{"compound": "BaFeO2", "space_group": "P4/mmm", "method": "DFT (r2SCAN)", "largest atom-resolved magnetic moment [μB]": 3.32, "saturation magnetization [T]": 0.00, "abs(P(EF)) [%]": 0.00, "magnetic energy difference ΔE = E_other − EFM (lowest-energy other order) [meV per magnetic atom]": -119}
{"compound": "tetragonal FeRuIrGe", "space_group": "P4/nmm", "method": "DFT (r2SCAN)", "largest atom-resolved magnetic moment [μB]": 3.33, "saturation magnetization [T]": 0.99, "abs(P(EF)) [%]": 57, "magnetic energy difference ΔE = E_other − EFM (lowest-energy other order) [meV per magnetic atom]": 32}
{"compound": "orthorhombic dilithium cuprate (Li2CuO2)", "space_group": "Immm", "method": "r2SCAN+U", "largest atom-resolved magnetic moment [μB]": 0.66, "saturation magnetization [T]": 0.00, "magnetic energy difference ΔE = E_other − EFM (lowest-energy other order) [meV per magnetic atom]": -3, "measured": "ordered moment = 0.963 μB (orthorhombic Immm, single crystal, for Cu, 2 K, single-crystal neutron diffraction), saturation moment per atom = 0.198 μB (single crystal, in a saturating field, 1.45 K, pulsed-field magnetization to 60 T)"}
{"compound": "Mn10AlSi9N20", "space_group": "I-4", "method": "DFT (r2SCAN)", "largest atom-resolved magnetic moment [μB]": 3.77, "saturation magnetization [T]": 0.01, "abs(P(EF)) [%]": 12, "magnetic energy difference ΔE = E_other − EFM (lowest-energy other order) [meV per magnetic atom]": -330}
{"compound": "NiGa3V4O16", "space_group": "P-1", "method": "r2SCAN+U", "remark": "the magnetic order is undecided", "largest atom-resolved magnetic moment [μB]": 1.01, "saturation magnetization [T]": 0.04, "magnetic energy difference ΔE = E_other − EFM (lowest-energy other order) [meV per magnetic atom]": 0.0}
{"compound": "Hf2Bi", "space_group": "I4/mmm", "method": "DFT (r2SCAN)", "remark": "the magnetic order is undecided", "largest atom-resolved magnetic moment [μB]": 0.13, "saturation magnetization [T]": 0.07, "abs(P(EF)) [%]": 20, "magnetic energy difference ΔE = E_other − EFM (lowest-energy other order) [meV per magnetic atom]": 3}
{"compound": "LaY2SbN", "space_group": "Cmcm", "method": "DFT (r2SCAN)", "largest atom-resolved magnetic moment [μB]": 0.14, "saturation magnetization [T]": 0.00, "abs(P(EF)) [%]": 0.00}
{"compound": "monoclinic Ba3RuO6", "space_group": "P2_1/c", "method": "r2SCAN+rVV10", "largest atom-resolved magnetic moment [μB]": 1.04, "saturation magnetization [T]": 0.00, "magnetic energy difference ΔE = E_other − EFM (lowest-energy other order) [meV per magnetic atom]": -1}
{"compound": "orthorhombic HoCo2Ga", "space_group": "Pmma", "method": "DFT (r2SCAN)", "remark": "4f moments left out; the magnetic order is undecided", "largest atom-resolved magnetic moment [μB]": 1.87, "saturation magnetization [T]": 0.00, "abs(P(EF)) [%]": 0.00, "magnetic energy difference ΔE = E_other − EFM (lowest-energy other order) [meV per magnetic atom]": -1}
{"compound": "VCoRuGa", "space_group": "F-43m", "method": "DFT (r2SCAN)", "largest atom-resolved magnetic moment [μB]": 1.43, "saturation magnetization [T]": 0.00, "abs(P(EF)) [%]": 0.00, "magnetic energy difference ΔE = E_other − EFM (lowest-energy other order) [meV per magnetic atom]": -43, "measured": "VCoRuGa (alloy, Pm-3m): saturation moment per atom = 0.21 μB (5 K, VSM magnetisation isotherm up to 40 kOe)"}
{"compound": "K2LiGdH6", "space_group": "Fm-3m", "method": "DFT (r2SCAN)", "largest atom-resolved magnetic moment [μB]": 6.83, "saturation magnetization [T]": 0.00, "magnetic energy difference ΔE = E_other − EFM (lowest-energy other order) [meV per magnetic atom]": -1}
{"compound": "orthorhombic Li3Fe6Ge4", "space_group": "Immm", "method": "DFT (r2SCAN)", "largest atom-resolved magnetic moment [μB]": 2.50, "saturation magnetization [T]": 0.00, "abs(P(EF)) [%]": 0.00, "magnetic energy difference ΔE = E_other − EFM (lowest-energy other order) [meV per magnetic atom]": -41.2}